AlBAsSb (Pmm2, no. 25)
functional: r²SCAN
crystal density: 4.672 g/cm^3
average nearest-neighbor distance: 2.299 Å
unit-cell parameter a: 3.810 Å
cell parameter along the b axis: 3.859 Å
c lattice constant: 5.667 Å
average nearest-neighbor distance at the 4-coordinate Al site: 2.512 Å

SnSSe (P1)
functional: PBEsol
crystal density: 4.420 g/cm^3
average nearest-neighbor distance: 2.459 Å
unit-cell parameter a: 6.566 Å
cell parameter along the b axis: 6.643 Å
c lattice constant: 8.152 Å
average nearest-neighbor distance at the 4-coordinate Sn site: 2.480 Å

TaSiC₂ (P3m1, no. 156), P3m1 atomic arrangement with 38% mixed pairs
functional: PBE
crystal density: 7.800 g/cm^3
average nearest-neighbor distance: 1.972 Å
unit-cell parameter a: 3.217 Å
c lattice constant: 22.14 Å

mercury sulfide (P6₃mc, no. 186)
functional: PBEsol
crystal density: 7.566 g/cm^3
average nearest-neighbor distance: 2.549 Å
unit-cell parameter a: 4.165 Å
c lattice constant: 27.20 Å
average nearest-neighbor distance at the 4-coordinate Hg site: 2.550 Å
measured: HgS (cinnabar, P3121): density = 8.187 g/cm³ (298 K, X-ray density)

B₂SbAs (Pm, no. 6)
functional: r²SCAN
crystal density: 5.691 g/cm^3
average nearest-neighbor distance: 2.119 Å
unit-cell parameter a: 6.166 Å
cell parameter along the b axis: 3.557 Å
c lattice constant: 8.714 Å
β (conventional cell): 90.02 deg

ZrHfN2 (P4/mmm)
functional: PBE
crystal density: 10.39 g/cm^3
average nearest-neighbor distance: 2.281 Å
unit-cell parameter a: 3.229 Å
c lattice constant: 4.563 Å
average nearest-neighbor distance at the 6-coordinate Hf site: 2.283 Å

GaSc₂Al₃N₆ (Amm2, no. 38)
functional: r²SCAN
crystal density: 4.659 g/cm^3
average nearest-neighbor distance: 2.019 Å
unit-cell parameter a: 4.303 Å
cell parameter along the b axis: 4.312 Å
c lattice constant: 12.47 Å
average nearest-neighbor distance at the 6-coordinate Ga site: 2.135 Å

LuPdZnAl (F-43m, no. 216)
functional: PBE
crystal density: 8.857 g/cm^3
average nearest-neighbor distance: 2.834 Å
unit-cell parameter a: 6.544 Å
average nearest-neighbor distance at the 8-coordinate Lu site: 2.834 Å

double perovskite Ba₂ScTaO₆ (Fm-3m, no. 225)
functional: r²SCAN
crystal density: 7.061 g/cm^3
average nearest-neighbor distance: 2.196 Å
unit-cell parameter a: 8.248 Å
average nearest-neighbor distance at the 6-coordinate Sc site: 2.123 Å
measured: a = 8.231 Å (X-ray powder diffraction)

WSeTe (P-3m1), P-3m1 order with 25% unlike pairs
functional: PBE+D3(BJ)
crystal density: 9.884 g/cm^3
average nearest-neighbor distance: 2.601 Å
unit-cell parameter a: 3.382 Å
c lattice constant: 26.49 Å

Ru2FeSn (Fm-3m), +1.2% biaxial strain in the (001) plane
functional: PBEsol
crystal density: 10.65 g/cm^3
average nearest-neighbor distance: 2.673 Å
smallest first-neighbour distance of ruthenium: 2.673 Å
longest Ru–neighbour distance in the first coordination sphere: 2.673 Å
lattice strain Δd/d0 of the (001) planes: -1.265 %

BaTiIr₆Si₄ (P6/mmm, no. 191)
functional: PBEsol
crystal density: 12.39 g/cm^3
average nearest-neighbor distance: 2.535 Å
unit-cell parameter a: 5.536 Å
c lattice constant: 7.323 Å
average nearest-neighbor distance at the 20-coordinate Ti site: 3.296 Å

Ba2TiO4 (I4/mmm)
functional: LDA
crystal density: 6.303 g/cm^3
average nearest-neighbor distance: 2.171 Å
unit-cell parameter a: 3.945 Å
c lattice constant: 13.09 Å
average nearest-neighbor distance at the 9-coordinate Ba site: 2.755 Å
measured: Ba2TiO4 (P21/c): density = 5.3 g/cm³ (pycnometric)

TiVO₄ (Pmn2₁, no. 31)
functional: PBE
crystal density: 4.341 g/cm^3
average nearest-neighbor distance: 1.907 Å
unit-cell parameter a: 2.903 Å
cell parameter along the b axis: 9.273 Å
c lattice constant: 4.627 Å
shortest V nearest-neighbor distance: 1.875 Å

InAlBN₃ (P3m1, no. 156)
functional: r²SCAN
crystal density: 5.114 g/cm^3
average nearest-neighbor distance: 1.755 Å
unit-cell parameter a: 3.077 Å
c lattice constant: 7.707 Å
average nearest-neighbor distance at the 4-coordinate In site: 2.086 Å

Hf₃VO₈ (Cmmm, no. 65)
functional: PBEsol
crystal density: 9.780 g/cm^3
average nearest-neighbor distance: 2.111 Å
unit-cell parameter a: 7.005 Å
cell parameter along the b axis: 9.891 Å
c lattice constant: 3.502 Å
average nearest-neighbor distance at the 8-coordinate V site: 2.095 Å

CuCr4AlTe8 (F-43m), +2.4% uniaxial strain along [110]
functional: PBE
crystal density: 5.901 g/cm^3
average nearest-neighbor distance: 2.671 Å
smallest first-neighbour distance of copper: 2.636 Å
longest Cu–neighbour distance in the first coordination sphere: 2.636 Å
average strain perpendicular to the loading direction: -0.747 %

colquiriite-type LiCaVF₆ (P-31c, no. 163)
functional: PBE
crystal density: 3.031 g/cm^3
average nearest-neighbor distance: 2.006 Å
unit-cell parameter a: 5.197 Å
c lattice constant: 9.930 Å
average nearest-neighbor distance at the 6-coordinate V site: 1.956 Å
measured: a = 5.131, c = 9.78 Å (LiCaAlF6 type)

KLaNb₂O₆ (P4/mmm, no. 123)
functional: PBEsol
crystal density: 5.912 g/cm^3
average nearest-neighbor distance: 2.160 Å
unit-cell parameter a: 4.025 Å
c lattice constant: 7.971 Å
average nearest-neighbor distance at the 6-coordinate Nb site: 2.010 Å

ZrVSiGe (Pm, no. 6)
functional: PBEsol
crystal density: 6.388 g/cm^3
average nearest-neighbor distance: 2.526 Å
unit-cell parameter a: 5.121 Å
cell parameter along the b axis: 3.730 Å
c lattice constant: 6.617 Å
β (conventional cell): 92.49 deg

InGa₅S₆ (Cm, no. 8)
functional: r2SCAN+D3(BJ)
crystal density: 4.082 g/cm^3
average nearest-neighbor distance: 2.340 Å
unit-cell parameter a: 6.280 Å
cell parameter along the b axis: 10.88 Å
c lattice constant: 8.087 Å
β (conventional cell): 105.0 deg

DyCo₂SnGe (I4mm, no. 107)
functional: PBE
crystal density: 8.750 g/cm^3
average nearest-neighbor distance: 2.521 Å
unit-cell parameter a: 4.077 Å
c lattice constant: 10.77 Å
average nearest-neighbor distance at the 12-coordinate Dy site: 3.173 Å

ordered W₀.₅Mo₀.₅ (Cmmm, no. 65)
functional: PBE
crystal density: 14.57 g/cm^3
average nearest-neighbor distance: 2.746 Å
unit-cell parameter a: 3.167 Å
cell parameter along the b axis: 4.487 Å
c lattice constant: 4.488 Å
shortest W nearest-neighbor distance: 2.746 Å

ordered SrHf₀.₅Zr₀.₅O₃ (P4/mmm, no. 123)
functional: PBE
crystal density: 6.233 g/cm^3
average nearest-neighbor distance: 2.250 Å
unit-cell parameter a: 4.161 Å
c lattice constant: 8.323 Å
average nearest-neighbor distance at the 12-coordinate Sr site: 2.942 Å

GaAlSb2 (R3m)
functional: PBE
crystal density: 4.696 g/cm^3
average nearest-neighbor distance: 2.692 Å
unit-cell parameter a: 4.399 Å
c lattice constant: 21.54 Å
average nearest-neighbor distance at the 4-coordinate Sb site: 2.693 Å

Heusler MnRu₂Si (Fm-3m, no. 225)
functional: PBEsol
crystal density: 9.434 g/cm^3
average nearest-neighbor distance: 2.536 Å
unit-cell parameter a: 5.856 Å
average nearest-neighbor distance at the 8-coordinate Mn site: 2.536 Å
measured: a = 5.887 Å (L21, 298 K)

Pd₂Ga (P-62m, no. 189)
functional: r²SCAN
crystal density: 10.62 g/cm^3
average nearest-neighbor distance: 2.579 Å
unit-cell parameter a: 7.097 Å
c lattice constant: 3.038 Å
mean radius of the first coordination shell around the palladium site: 2.802 Å

α-tin
functional: PBEsol
crystal density: 5.664 g/cm^3
average nearest-neighbor distance: 2.828 Å
unit-cell parameter a: 6.530 Å
average nearest-neighbor distance at the 4-coordinate Sn site: 2.828 Å
measured: density = 5.81 g/cm³ (grey tin (cubic), 293 K, X-ray lattice constants), a = 6.49 Å (α (grey, cubic))

InB₆P₇ (Fmm2, no. 42)
functional: PBE+D3(BJ)
crystal density: 2.810 g/cm^3
average nearest-neighbor distance: 1.884 Å
unit-cell parameter a: 6.950 Å
cell parameter along the b axis: 23.55 Å
c lattice constant: 5.726 Å
mean radius of the first coordination shell around the phosphorus site: 1.867 Å

AlCoTeSe (P3m1, no. 156)
functional: LDA
crystal density: 6.756 g/cm^3
average nearest-neighbor distance: 2.507 Å
unit-cell parameter a: 4.103 Å
c lattice constant: 4.932 Å
average nearest-neighbor distance at the 7-coordinate Al site: 2.662 Å

manganese(II) bromide (R-3m, no. 166)
functional: rev-vdW-DF2
remark: not the ground state
crystal density: 4.484 g/cm^3
average nearest-neighbor distance: 2.683 Å
unit-cell parameter a: 3.833 Å
c lattice constant: 18.75 Å
average nearest-neighbor distance at the 6-coordinate Mn site: 2.683 Å
measured: a = 3.872, c = 18.85 Å (CdCl2 type); MnBr2 (P-3m1): density = 4.385 g/cm³ (298 K, specific gravity 25/4 C)

copper peroxide (Fd-3m, no. 227), biaxially strained by +1% in the (001) plane
functional: PBE
crystal density: 4.456 g/cm^3
average nearest-neighbor distance: 1.924 Å
smallest first-neighbour distance of copper: 1.924 Å
longest Cu–neighbour distance in the first coordination sphere: 1.959 Å
lattice strain Δd/d0 of the (001) planes: -1.517 %